Computed values

Compound	Symmetry	Case	Functional	Result	lab value
Ir5 Mn2 Rh1 Zr8	Cm, #8	-	hybrid DFT (HSE06)	density of states within about 0.4 eV of the Fermi energy 0.528 states/eV per atom; spin polarization around the Fermi energy -3.67 %; maximum site-projected spin moment 3.952 μB	-
RuNi6Cu5	Immm	-	DFT (r2SCAN)	density of states within about 0.4 eV of the Fermi energy 0.868 states/eV per atom; spin polarization around the Fermi energy -39.64 %; maximum site-projected spin moment 1.428 μB	-
orthorhombic MnCoSi	-	-	MS1	density of states within about 0.4 eV of the Fermi energy 0.405 states/eV per atom; spin polarization around the Fermi energy -36.40 %; maximum site-projected spin moment 3.173 μB	ordered moment = 2.6 μB (for Mn, at 4.2 K, by neutron diffraction)
Ge1 Se3 Sn2 Te1	P1, #1	P1 order with 46% unlike pairs	r2SCAN+SOC	density of states within about 0.4 eV of the Fermi energy 0.327 states/eV per atom	-
C6 Ge2 Si5 Sn3	P3m1, #156	-	r2SCAN+rVV10	density of states within about 0.4 eV of the Fermi energy 0.119 states/eV per atom	-
Ag1 Cr4 Te8 Zn1	F-43m, #216	-	hybrid DFT (HSE06)	density of states within about 0.4 eV of the Fermi energy 0.220 states/eV per atom; spin polarization around the Fermi energy 18.25 %; maximum site-projected spin moment 3.388 μB	-
Co7 Ge6 Zr4	Im-3m, #229	-	DFT (r2SCAN)	density of states within about 0.4 eV of the Fermi energy 0.517 states/eV per atom	-
S2 Se5 Te1 Zr4	P3m1, #156	-	rSCAN	density of states within about 0.4 eV of the Fermi energy 0.206 states/eV per atom	-